First-principles data

## Sb2Te3 [C2/m]
hybrid DFT (HSE06) results
calculated band gap: 0.45 eV
experimental value: Sb2Te3 (phase not stated): band gap = 0.3 eV (thermal gap, slowly crystallized samples; zero gap also reported)

## Ge₂Sb₂S₅ [Cm]
hybrid DFT (HSE06) results
calculated band gap: 0.39 eV

## ordered Sn₀.₂₅Si₀.₇₅O₂ [C2/m]
GW (G0W0@PBE) results
calculated band gap: 5.85 eV

## ScCu2GaO4 [P-3m1], +0.8% uniaxial strain along [0001]
hybrid DFT (HSE06) results
calculated band gap: 2.51 eV

## LiCu3O2 [R-3m]
GW (G0W0@LDA) results
calculated band gap: 2.20 eV

## NbMoN₂ [P3̄m1], -3% uniaxial strain along [0001]
WC results
calculated band gap: 0.00 eV

## HfTi3N2 [Amm2], +0.5% biaxial strain in the (010) plane
DFT (PBEsol) results
calculated band gap: 0.00 eV

## TaNbO₅ [P2₁/m], -1.2% uniaxial strain along [010]
HSE06@PBE results
calculated band gap: 4.07 eV

## ZrTiO4 [I-4m2], +4.5% biaxial strain in the (001) plane
hybrid DFT (HSE06) results
calculated band gap: 3.30 eV
experimental value: unstrained ZrTiO4 (alloy, Pbcn): band gap = 3.65 eV (diffuse reflectance at room temperature)

## CuAlCl₂Br₂ [Cm], on the lattice of CuGaCl2Br2
PBE+D3(BJ) results
calculated band gap: 1.48 eV
experimental value: unstrained CuAlCl2Br2 (alloy, P-42c): optical gap = 4.39 eV (diffuse reflectance onset)

## inverse perovskite LiBaF₃
WC results
calculated band gap: 6.64 eV
experimental value: optical gap = 10.08 eV (single crystal, VUV absorption edge)

## KLaTi₂O₆ [P4/mmm], +3% biaxial strain in the (100) plane
DFT-LDA results
calculated band gap: 1.70 eV

## Cs [Im-3m], -1.5% biaxial strain in the (111) plane
DFT (r2SCAN) results
calculated band gap: 0.00 eV
experimental value: unstrained Cs (bcc, Im-3m): band gap = 0 eV (a metal, no gap)

## RhPtO4 [Cmmm], +1.5% uniaxial strain along [010], other dimensions held
DFT-LDA results
calculated band gap: 0.00 eV

## CuGaBSe₄ [I4̄]
DFT (PBE) results
calculated band gap: 0.00 eV

## HfSiO₄ [I4̄m2]
GW (G0W0@PBE) results
calculated band gap: 6.23 eV
experimental value: HfSiO4 (amorphous): band gap = 6.0 eV